| Formula | Symmetry | Case | Functional | Remark | Result | measured |
|---|---|---|---|---|---|---|
| tetragonal BaCo2Ge2 | I4/mmm | - | DFT-r2SCAN | without LO-TO splitting | highest optical phonon frequency at Γ 302 cm-1 | - |
| KMg4SbBi2 | P4/mmm | +1.6% uniaxial strain along [001] | LAK | - | mean atomic volume 33 Å³ per atom | - |
| hexagonal Be5Sc | P6/mmm | - | rMS-RPBEl | - | enthalpy of formation -0.2 eV per atom | - |
| Ti5Mo | Cmmm | - | PET-MAD-S 1.6 (machine-learned potential) | - | enthalpy of formation -0.1 eV per atom | - |
| rhombohedral Na2Li2SrP2 | R-3m | - | PBEsol+D3(BJ) | doubtful: it includes the strain energy of another functional's geometry | enthalpy of formation -0.8 eV per atom | - |
| rhombohedral Sc2SbS | R3m | - | DFT-PBEsol | - | intrinsic resistivity at 300 K 79 micro-ohm cm | - |
| Pb5Si2C | P3m1 | - | DFT (LDA) | without LO-TO splitting | highest optical phonon frequency at Γ 862 cm-1 | - |
| orthorhombic HgS | Pmmn | - | DFT-PBEsol | without LO-TO splitting | highest optical phonon frequency at Γ 298 cm-1 | HgS (P3121): highest zone-centre phonon = 342 cm⁻¹ (Raman and infrared spectroscopy) |
| MgAl2O4 spinel | Fd-3m | -1.2% uniaxial strain along [111] | DFT-r2SCAN | - | a-axis length 8.065 angstrom; density 3.603 g/cc; avg. NN distance r_NN 1.914 angstrom; shortest Al–X distance (X in the first shell) 1.910 angstrom; longest Al–X distance (X = first-shell neighbor) 1.919 angstrom; average strain perpendicular to the loading direction 0.240 % | unstrained MgAl2O4 (Fd-3m): a = 8.09 Å; unstrained MgAl2O4 (spinel, Fd-3m): density = 3.58 g/cm³ |
| trigonal Mg2CdO3 | P-3m1 | +1.6% biaxial strain parallel to (10-10) | DFT-r2SCAN | without LO-TO splitting | highest optical phonon frequency at Γ 591 cm-1 | - |
| monoclinic SiP | C2/m | uniaxial strain ε = +3% along [010] | PET-MAD-S 1.6+D3(BJ) (machine-learned potential) | without LO-TO splitting | highest optical phonon frequency at Γ 521 cm-1 | unstrained SiP (Cmc21): highest zone-centre phonon = 554 cm⁻¹ (polarised Raman) |
| La3Y3In2GaGe3 | C2 | - | DFT-PBEsol | - | incompressibility 66 GPa | - |
| rhombohedral Cu3S2 | R32 | - | rSCAN | - | electronic DOS in a window of about ±0.2 eV centered on the Fermi energy 1.004 states/eV per atom | - |
| In2SnSe5 | P1 | - | HISS | - | calculated minimum direct band gap 2.244 eV; hole effective mass (harmonic mean over directions) 0.560 m_0 | - |
| rhombohedral Ag2PbGeCl6 | R3 | - | MACE-MPA-0 (machine-learned potential) | - | shear modulus (VRH average) 4.38 GPa; Hill Young's modulus E_H 11.84 GPa; second-order elastic constant C11 23.93 GPa; second-order elastic constant C12 15.36 GPa; second-order elastic constant C13 8.64 GPa; second-order elastic constant C33 14.44 GPa | - |
| hexagonal HfZr2 | P-6m2 | - | DFT-r2SCAN | - | ρ_0λ within the basal plane 12.93 10⁻¹⁶ Ω m²; out-of-plane (c-axis) ρλ product 15.67 10⁻¹⁶ Ω m² | - |
| monoclinic IO2F | Cc | - | r2SCAN+D3(BJ) | doubtful: it relaxed to a cell whose proportions differ from the given one's by over 8% | min. optical phonon freq. at Γ (imag. as negative) 90.95 cm-1 | - |
| cubic Cs2Te | Fm-3m | - | WC | - | calculated band gap 1.7 eV | Cs2Te (Pnma): band gap = 3.2 eV (p-type) |
| orthorhombic ZnSbSe | Pmn21 | - | PET-OMat-S (machine-learned potential) | doubtful: it relaxed to a cell whose proportions differ from the given one's by over 8% | mean atomic volume 24 Å³ per atom | - |
| monoclinic ordered BaZn1.5Cd0.5O3 | C2 | - | r2SCAN+D3(BJ)-ATM | - | average electron effective mass 0.31 m_0 | - |
| tetragonal Sc3ZrSb2 | P-4m2 | - | DFT-r2SCAN | - | ab-plane electron-phonon resistivity at room temperature 37.57 micro-ohm cm; phonon contribution to the c-axis resistivity at room temperature 115.7 micro-ohm cm; λ_ep 0.293; electron mean free path at room temperature 4.772 nm | - |
| cubic NbIrSi | F-43m | keeping the NbIrGe lattice | DFT-HSE06 | - | calculated band gap 1.2 eV | - |
| MgCu2SiS4 | I-42m | - | DFT-PBEsol | - | enthalpy of formation -0.8 eV per atom | - |
| rhombohedral ZnRhF6 | R-3 | - | PBEsol+DMFT | - | largest persistent d-electron local moment in the paramagnet 0.913 Bohr magnetons; largest instantaneous d-shell moment m_inst 1.344 Bohr magnetons | - |